{"compound": "fct CoPt", "method": "WC", "density of states N(E) averaged over approximately EF ± 0.4 eV [states/eV per atom]": 1.185, "electron spin polarization in an energy window around EF [%]": -56.70, "maximum site-projected spin moment [Bohr magnetons]": 1.922, "measured": "ordered moment 1.7 μB (for Co, on a powder)"}
{"compound": "CoGa4Al", "space_group": "I4/mcm", "system": "neutral Co vacancy, 24-atom cell", "method": "HISS+SOC", "density of states N(E) averaged over approximately EF ± 0.4 eV [states/eV per atom]": 0.277}
{"compound": "Y₃Ag₃SnSe₈", "space_group": "R3̄m, No. 166", "system": "Pb at the Ag position, 1 out of 6", "method": "GGA-PBEsol", "density of states N(E) averaged over approximately EF ± 0.4 eV [states/eV per atom]": 0.116}
{"compound": "SrMnP", "space_group": "P4/nmm, No. 129", "system": "neutral P-on-Mn antisite defect, simulation box of 24 atoms", "method": "GGA-PBEsol", "remark": "doubtful", "density of states N(E) averaged over approximately EF ± 0.4 eV [states/eV per atom]": 0.767, "electron spin polarization in an energy window around EF [%]": -14.40, "net μ_spin per cell [Bohr magnetons]": 7.398, "maximum site-projected spin moment [Bohr magnetons]": 1.770}
{"compound": "HfRh2Al5", "space_group": "I4/mmm", "method": "HSE06 hybrid DFT", "density of states N(E) averaged over approximately EF ± 0.4 eV [states/eV per atom]": 0.307}
{"compound": "Hf₃Te₂", "space_group": "I4/mmm, No. 139", "method": "r2SCAN+D3(BJ)", "density of states N(E) averaged over approximately EF ± 0.4 eV [states/eV per atom]": 0.503}
{"compound": "NiAu₃As₈", "space_group": "R3̄, No. 148", "system": "neutral As vacancy (next to 1 As, 2 Au and 1 Ni), simulation box of 24 atoms", "method": "r2SCAN meta-GGA", "density of states N(E) averaged over approximately EF ± 0.4 eV [states/eV per atom]": 0.409}
{"compound": "ScNi₂P₂", "space_group": "P3̄m1, No. 164", "system": "Ta at the Sc position, 1 out of 6", "method": "r2SCAN+SOC", "density of states N(E) averaged over approximately EF ± 0.4 eV [states/eV per atom]": 0.669}
{"compound": "Ru₂Co₅Cu₅", "space_group": "P3m1, No. 156", "method": "GGA-PBEsol", "density of states N(E) averaged over approximately EF ± 0.4 eV [states/eV per atom]": 0.878, "electron spin polarization in an energy window around EF [%]": -19.52, "maximum site-projected spin moment [Bohr magnetons]": 1.673}
{"compound": "Nb₂Mo₃N₅", "space_group": "P6̄m2, No. 187", "system": "neutral Mo vacancy (site 2 of 2), simulation box of 40 atoms", "method": "HSE06 hybrid DFT", "density of states N(E) averaged over approximately EF ± 0.4 eV [states/eV per atom]": 0.288}
{"compound": "Ti₄AgIn₃", "space_group": "Fmmm, No. 69", "system": "Cd at the In position (next to 4 Ag and 8 Ti), 1 out of 12", "method": "HSE06 hybrid DFT", "density of states N(E) averaged over approximately EF ± 0.4 eV [states/eV per atom]": 0.706}
{"compound": "TiTaWMo", "space_group": "F4̄3m, No. 216", "system": "Mn at the Mo position, 1 out of 8", "method": "HSE06 hybrid DFT", "density of states N(E) averaged over approximately EF ± 0.4 eV [states/eV per atom]": 0.937}